DFT results

formula	space group	functional	volume per atom [Å³/atom]	lab value
hexagonal GaInO3	-	LDA	11	volume = 11.42 Å³/atom (diffraction)
CsSbS2	P2_1/c, monoclinic	HSE06	34	volume = 32.64 Å³/atom (diffraction)